Q: What does DFT-r2SCAN give for cubic IrPtAl₂ (Fm3̄m, No. 225)?
A: The atomic volume is 13.9 Å³/atom.

Q: What does DFT-PBE give for orthorhombic lanthanum sesquitelluride (Fddd, No. 70) (no spin)?
A: The atomic volume is 42.1 Å³/atom.

Q: What does DFT-r2SCAN give for orthorhombic Na₃MoO₃N (Pmn2₁, No. 31)?
A: The atomic volume is 15.7 Å³/atom.
When it is measured, the volume is 15.96 Å³/atom (diffraction).

Task: estimate the DFT-r2SCAN result for cubic Co₂NiSi (F4̄3m, No. 216).
Answer: atomic volume 10.8 Å³/atom

Q: What does DFT-r2SCAN give for rhombohedral Co₃Ni₃Pt₂ (R3̄m, No. 166)?
A: The atomic volume is 12.0 Å³/atom.

Task: estimate the DFT-r2SCAN result for orthorhombic MnNi₄Ga (Cmcm, No. 63).
Answer: atomic volume 11.4 Å³/atom

Task: estimate the DFT-r2SCAN result for orthorhombic InNb₃O₆ (Immm, No. 71).
Answer: atomic volume 12.6 Å³/atom

Task: estimate the DFT-PBE result for orthorhombic ZrOsSi (Ima2, No. 46).
Answer: atomic volume 16.1 Å³/atom

Task: estimate the r2SCAN+U result for Mn7O8 (I4/mmm).
Answer: atomic volume 11.2 Å³/atom

Task: estimate the r2SCAN+U result for Sr2FeWO6 (P21/c).
Answer: atomic volume 12.7 Å³/atom
As measured, Sr2FeWO6 (P21/c) has a volume of 12.57 Å³/atom (diffraction).

Task: estimate the DFT-r2SCAN result for trigonal Ba₈YNi (P3̄m1, No. 164).
Answer: atomic volume 54.6 Å³/atom

Q: What does DFT-PBE give for orthorhombic YMgNiAl₃ (Cmcm, No. 63)?
A: The atomic volume is 18.3 Å³/atom.

Q: What does r2SCAN+U give for Li4Fe3MoO8 (C222)?
A: The atomic volume is 9.2 Å³/atom.

Task: estimate the r2SCAN+rVV10 result for orthorhombic Cs₂SbF₅ (Cmcm, No. 63).
Answer: atomic volume 20.4 Å³/atom

Q: What does r2SCAN+rVV10 give for tetragonal Ta₈W₃Re₅Se₂ (P4mm, No. 99)?
A: The atomic volume is 16.9 Å³/atom.

Q: What does r2SCAN+U give for tetragonal Sr₂Fe₂O₅ (I4/mmm, No. 139)?
A: The atomic volume is 19.4 Å³/atom.
In the lab, Sr2Fe2O5 (Ima2) shows a volume of 13.57 Å³/atom (diffraction).